| Formula | Symmetry | System | Theory | Remark | Result | experiment |
|---|---|---|---|---|---|---|
| Sr2CoScPO3 | P4/nmm | - | r²SCAN | the magnetic order is undecided | highest magnetic moment on any atom 0.67 μB; net magnetization 0.06 T; Fermi-level spin polarization magnitude 35 %; magnetic energy difference ΔE = E$_{other}$ − E$_{FM}$ (lowest-energy other order) 0.0 meV per magnetic atom | - |
| ZnP$_6$ON$_{10}$ | C2/m, #12 | - | r2SCAN+rVV10 | - | crystallographic density D$_x$ 3.68 g/cc; energy relative to competing phases -20 meV atom⁻¹; atomization energy per atom 4.79 eV per atom | - |
| AgCuMgSiTe$_3$Se | P1, #1 | - | HSE06 with spin-orbit coupling where it matters, at 300 K | - | HSE06 density-of-states hole mass m$_{dh}$ 0.47 mₑ | - |
| Ba2RhPd | Pmma | (001) surface | r²SCAN | - | surface energy σ 0.30 J/m² | - |
| Cd$_{14}$GeSe$_{16}$ | Cm, #8 | - | r2SCAN+rVV10 | - | shear modulus G 14 GPa; E-modulus 38 GPa | - |
| magnesium beryllium indium telluride Mg$_7$Be$_{15}$In$_2$Te$_{24}$ | P1, #1 | carriers: both | HSE | - | non-SOC HSE06 minimum direct energy separation between VB and VB−1 near the valence band top 1.33 eV | - |
| B$_6$AsP$_5$ | P3m1, #156 | - | r²SCAN | - | shear modulus G 167 GPa; E-modulus 375 GPa | - |
| CsSc$_4$Se$_4$S$_2$ | P2/m, #10 | - | r²SCAN | - | crystallographic density D$_x$ 3.90 g/cc; energy relative to competing phases 38 meV atom⁻¹; atomization energy per atom 4.97 eV per atom; Fermi-level density of states 0.28 per eV per atom | - |
| L21 Fe$_2$TiSi | - | compare: elements | GGA-PBEsol | - | band gap calculated with the PBEsol functional 0.35 eV | Fe2TiSi (full Heusler L2_1, Fm-3m): band gap 0.4 eV (film, 300 K, optical absorption) |
| CsK(SH)(SeH) | P21 | - | r2SCAN+rVV10 | - | crystallographic density D$_x$ 2.88 g/cc; atomization energy per atom 2.90 eV per atom | - |
| indium gallium aluminum oxide InGa$_2$AlO$_6$ | Pna2$_1$, #33 | - | r2SCAN+rVV10 | - | shear modulus G 55 GPa; E-modulus 145 GPa | - |
| cesium silver aluminum fluoride Cs$_2$AgAlF$_6$ | Fm$\bar{3}$m, #225 | - | r2SCAN+rVV10 | - | total magnetic moment per atom 0.00 μ_B/atom | - |